DFT results

## cadmium mercury zinc sulfide (CdHg2Zn2S5) in R3m, at p = 4 GPa
PBEsol results
average volume per atom: 21.4 A^3/atom

## AsKN2 in Fd-3m
LDA results
average volume per atom: 16.4 A^3/atom

## H4Si in I-43m, -2.4% (111) biaxial strain
MACE-MPA-0+D3(BJ) (machine-learned potential) results
average volume per atom: 12.1 A^3/atom

## Mg2Cd3Te5 in I-4m2
HSE06 results
average volume per atom: 34.7 A^3/atom

## Ba4SiSn8TlZn6 in I-42m
HSE03 results
average volume per atom: 26.9 A^3/atom

## fergusonite LaNbO4 in C2/c
PET-MAD-S 1.6+D3(BJ) (machine-learned potential) results
average volume per atom: 13.7 A^3/atom
observed: volume 13.85 Å³/atom (diffraction)

## indium gallium telluride (InGaTe2) in I222, at p = 1 GPa
PBEsol results
average volume per atom: 27.5 A^3/atom

## intermetallic HfZr6In in Amm2
HSE06 results
average volume per atom: 22.9 A^3/atom

## intermetallic Ta4FeCu3 in Pmmm
PBEsol results
average volume per atom: 14.5 A^3/atom

## rubidium potassium copper antimonide (Rb2KCu3Sb2) in R-3m
MACE-MPA-0 (machine-learned potential) results
average volume per atom: 31.2 A^3/atom

## B6InSb7 in R3
SevenNet-0+D3(BJ) (machine-learned potential) results
average volume per atom: 19.4 A^3/atom

## CaCd2P2 in P-3m1, -1% biaxial strain in the (0001) plane
LDA results
average volume per atom: 20.7 A^3/atom
observed: unstrained CaCd2P2 (P-3m1): volume 22.28 Å³/atom (diffraction)

## Pb4SSeTe2 in P4/mmm
r2SCAN results
average volume per atom: 31.7 A^3/atom

## C10H4Br2N4S4 in P2_1/c, at p = 4 GPa
rVV10 results
average volume per atom: 12.7 A^3/atom
observed: C10H4Br2N4S4 (P21/c) at ambient pressure: volume 15.41 Å³/atom (296 K, diffraction)

## AsS2 in P-3m1
SCAN+rVV10 results
average volume per atom: 20.2 A^3/atom

## calcium magnesium vanadium oxide (CaMgV2O7) in C2
r²SCAN+D3(BJ)-ATM results
average volume per atom: 13.1 A^3/atom
observed: CaMgV2O7 (P21/c): volume 12.36 Å³/atom (diffraction)

## Ca2Cu2O2S2Zn in I4/mmm, +1.5% (100) biaxial strain
PBEsol results
average volume per atom: 14.5 A^3/atom

## intermetallic Zr2FeIn in P4/mmm
PET-OMat-S (machine-learned potential) results
average volume per atom: 19.4 A^3/atom

## BaTa2Se2S4 in Cm, at 0.5 GPa
MACE-MPA-0 (machine-learned potential) results
average volume per atom: 27.9 A^3/atom

## intermetallic Ta3Nb2Rh in P4/mmm, -0.75% (001) biaxial strain
r2SCAN results
average volume per atom: 17.2 A^3/atom

## intermetallic CoAg in P4/nmm
r2SCAN results
remark: doubtful: it relaxed to a cell whose proportions differ from the given one's by over 8%
average volume per atom: 14.3 A^3/atom

## intermetallic La4CoAg2 in C2/m
PBEsol results
average volume per atom: 26.6 A^3/atom

## Sr4Ga3Ge in Pmm2
PBEsol results
average volume per atom: 29.6 A^3/atom

## copper cadmium zirconium telluride (Cu2CdZrTe4) in Aem2
PET-MAD-S 1.6 (machine-learned potential) results
average volume per atom: 30.3 A^3/atom

## intermetallic Au8Ag in I4/mmm
PET-OMAD-S (machine-learned potential) results
average volume per atom: 16.9 A^3/atom

## intermetallic ZrTiIr6 in Fm-3m, uniaxial strain ε = +1.6% along [001]
PET-MAD-S 1.6 (machine-learned potential) results
average volume per atom: 15.0 A^3/atom

## CMo2N3Nb2 in P3m1, uniaxial strain ε = +2.4% along [0001]
PBEsol results
average volume per atom: 10.5 A^3/atom

## SnGeSi8 in Imm2, -1% uniaxial strain along [001]
PBEsol results
average volume per atom: 21.4 A^3/atom

## intermetallic MnFe2Ni in P4/mmm, +1.6% (001) biaxial strain
MACE-MPA-0 (machine-learned potential) results
average volume per atom: 11.4 A^3/atom

## LaAg2Al2 in I4/mmm
PET-MAD-S 1.6 (machine-learned potential) results
remark: doubtful: it relaxed to a cell whose proportions differ from the given one's by over 8%
average volume per atom: 21.2 A^3/atom

## B2CdTe4 in I422
PET-OMat-S (machine-learned potential) results
average volume per atom: 26.3 A^3/atom

## SrCuNiP2 in C2
PBEsol results
average volume per atom: 15.4 A^3/atom